Computed values

Li4AgF5 in R-3m, +2% biaxial strain in the (0001) plane
functional: GGA-PBE
strain-induced change in total energy: 2.824 meV/atom
average in-plane normal stress (+ tensile, − compressive): 2.647 GPa

RuBiFe2O6 in R3, no. 146
functional: rSCAN
net magnetic moment μ: 0.10 μB per atom

AlBP2 in P-6m2
functional: HSE
theoretical bandgap energy: 0.65 eV

TiFeO4 in C222, -1.5% uniaxial strain along [110]
functional: GGA-PBEsol
mean atomic volume: 10.7 Å^3/atom

Na2H8AsPO10 in Pm, no. 6
functional: GGA-PBEsol
remark: doubtful
hole eff. mass (directional harmonic avg.): 9.122 m0

TaW2MoS8 in Pmm2, no. 25
functional: PBE+D3(BJ)
E_form: -1.03 eV per atom

InBSb2 in R3m, no. 160
functional: PBE+D3(BJ)
near-Fermi-level density of states (DOS, window half-width ≈ 0.2 eV): 0.212 states/eV per atom
⟨vF⟩: 4.372 10⁵ m/s

Si2N2O in Cmc21
functional: GGA-PBEsol
E_form: -1.73 eV per atom
observed: formation enthalpy = -887.5 kJ/mol, or -1.84 eV/atom (sinoite, 298.15 K)

PbI4 in P-43m, no. 215
functional: rev-vdW-DF2
mean atomic volume: 43.1 Å^3/atom

h-BN in P63/mmc, +2% uniaxial strain along [0001]
functional: r2SCAN+rVV10
mean atomic volume: 9.0 Å^3/atom
observed: unstrained BN (P63/mmc): volume = 9.04 Å³/atom (diffraction)

YPd3Ge in P4mm, no. 99
functional: GGA-PBEsol
remark: without LO-TO splitting
highest optical phonon frequency at Γ: 296 cm-1

ZnCd2 in I4/mcm, no. 140
functional: PET-OMAD-S (machine-learned potential)
mean atomic volume: 19.0 Å^3/atom

rock-salt RbCl
functional: GW (G0W0@PBE)
theoretical bandgap energy: 7.78 eV
observed: band gap = 8.2 eV (NaCl type)

TaWMo2Se8 in P3m1, no. 156, biaxial ε∥ = -1%, (0001) plane
functional: PBE+D3(BJ)
lattice parameter a: 3.284 Å
c-axis length: 25.48 Å
mass per unit volume: 8.293 g cm⁻³
mean nearest-neighbour distance: 2.540 Å
shortest Mo nearest-neighbour distance: 2.528 Å
first-shell Mo bond distance (max.): 2.529 Å

CuHfN2 in P3m1, no. 156, uniaxially strained by -4.5% along [0001]
functional: PET-MAD-S 1.6 (machine-learned potential)
mean atomic volume: 11.3 Å^3/atom

PbVO3 in P4mm, no. 99
functional: r²SCAN
net magnetic moment μ: 0.20 μB per atom

Co2Ni3Si10 in I4/mmm, no. 139, biaxial ε∥ = -4.5%, (001) plane
functional: GGA-PBEsol
out-of-plane strain ε⊥ for the (001) orientation: 5.772 %

α-MnTe in P63/mmc, -3% uniaxial strain along [0001]
functional: GGA-PBE
lattice parameter a: 4.138 Å
c-axis length: 6.253 Å
mass per unit volume: 6.539 g cm⁻³
mean nearest-neighbour distance: 2.855 Å
shortest Mn nearest-neighbour distance: 2.855 Å
first-shell Mn bond distance (max.): 3.126 Å
observed: unstrained MnTe (NiAs type, P63/mmc): a = 4.132, c = 6.712 Å; unstrained MnTe (hexagonal, P63/mmc): density = 6 g/cm³ (298 K)

VTa3Si4 in Pmm2, no. 25
functional: GGA-PBEsol
theoretical bandgap energy: 0.00 eV

YCdSn2 in Amm2, no. 38
functional: GGA-PBEsol
mean atomic volume: 26.0 Å^3/atom

NiAl in P-6m2
functional: PET-OMat-S (machine-learned potential)
mean atomic volume: 12.5 Å^3/atom
observed: NiAl (Pm-3m): volume = 11.96 Å³/atom (diffraction)

α-cristobalite SiO2 in P41212, no. 92, uniaxially strained by -1% along [110]
functional: GGA-PBE
theoretical bandgap energy: 6.74 eV
observed: unstrained SiO2 (phase not stated): band gap = 9.0 eV (300 K)

MoC in P63/mmc, no. 194
functional: GGA-PBE
E_form: -0.04 eV per atom
observed: MoC (phase not stated): formation enthalpy = -2 kcal/mol (298 K)

TaV2WCN3 in P3m1
functional: r2SCAN+rVV10
remark: doubtful: it includes the strain energy of another functional's geometry
E_form: -0.83 eV per atom